Simulation summary

| compound | symmetry | method | result | measured |
|---|---|---|---|---|
| F3Y | #194 | r²SCAN | average partial charge on yttrium by Bader partitioning 2.45 e; average partial charge on fluorine by Bader partitioning -0.82 e | - |
| In3Pt4SiY2 | #115 | r²SCAN | yttrium 4d occupation number per atom 1.9; barycentre of the filled part of the Y 4d band referenced to the Fermi energy -2.62 eV; platinum 5d occupation number per atom 9.0; barycentre of the filled part of the Pt 5d band referenced to the Fermi energy -3.54 eV; indium 5s occupation number per atom 1.2; barycentre of the filled part of the In 5s band referenced to the Fermi energy -6.46 eV | - |
| Al2SiZr | #63 | r²SCAN | unscreened plasma energy of the conduction electrons 3.54 eV; unscreened plasma energy (minimum over polarisation directions) 3.09 eV; lowest plasmon excitation energy 16.98 eV; percentage of solar radiation absorbed by an opaque slab 38 %; visible light transmittance of a 10 nm film 11 %; spectral width of the hyperbolic regime 0.00 eV | - |
| As3Ir4La2Sn | #115 | r²SCAN | average partial charge on lanthanum by Bader partitioning 1.61 e; average partial charge on iridium by Bader partitioning -0.87 e; average partial charge on tin by Bader partitioning 0.67 e; average partial charge on arsenic by Bader partitioning -0.13 e | - |
| Ba20Ga5O44Rh7 | #6 | r²SCAN | rhodium 4d occupation number per atom 6.8; barycentre of the filled part of the Rh 4d band referenced to the Fermi energy -4.17 eV; oxygen 2p occupation number per atom 5.1; barycentre of the filled part of the O 2p band referenced to the Fermi energy -2.74 eV | - |
| Ag2Br3K | #59 | r²SCAN+rVV10 | E(VB) − E(VB−1) 0.00 eV | - |
| Hf2Se3 | #148 | HSE06 | calculated band gap 0.0 eV | - |
| monoclinic B12C2Mg | - | HSE06 | calculated minimum direct energy gap 3.47 eV; calculated fundamental gap including spin–orbit effects 3.28 eV | - |
| As3Cr2Cu2O | #129 | r²SCAN+rVV10 | avg. Bader vol. (Cr) 11.2 Å³; avg. Bader vol. (Cu) 13.0 Å³; avg. Bader vol. (As) 21.6 Å³; avg. Bader vol. (O) 13.2 Å³ | - |
| EuSe4Y2 | #62 | r²SCAN+rVV10 | stiffness matrix element C44 37.6 GPa; stiffness matrix element C55 21.0 GPa; stiffness matrix element C66 28.3 GPa | - |
| PtO2 | R-3m | HSE06 | calculated band gap 3.0 eV | PtO2 (P-3m1): band gap = 1.3 eV (film, optical) |
| FeRh2Sn | #139 | r²SCAN | tin 5p occupation number per atom 2.8; barycentre of the filled part of the Sn 5p band referenced to the Fermi energy -4.53 eV | - |
| Br2CrFTl | #123 | r²SCAN+U+rVV10 | Fermi-level density of states 0.085 per eV per atom | - |
| CoCuGaNi | #216 | r²SCAN+SOC | orbital moment μL of Co with magnetisation parallel to [1 −1 1] 0.059 Bohr magnetons; orbital moment μL of Ni with magnetisation parallel to [1 −1 1] -0.004 Bohr magnetons; orbital moment μL of Co with magnetisation parallel to [110] 0.057 Bohr magnetons; orbital moment μL of Ni with magnetisation parallel to [110] 0.005 Bohr magnetons | - |
| C24H22ClNO3 | #1 | r²SCAN+rVV10 shifted to the HSE06 gap | refractive index at 589 nm at 32° to the c axis 1.69; index of refraction at 589 nm along a principal axis tilted 41° from a 1.82; index of refraction at 589 nm along a principal axis tilted 50° from a 2.00 | - |
| La4RuCu | C2/c | r²SCAN | Cu quadrupolar coupling magnitude 7.33 MHz; highest NQR transition frequency for Cu 3.70 MHz | - |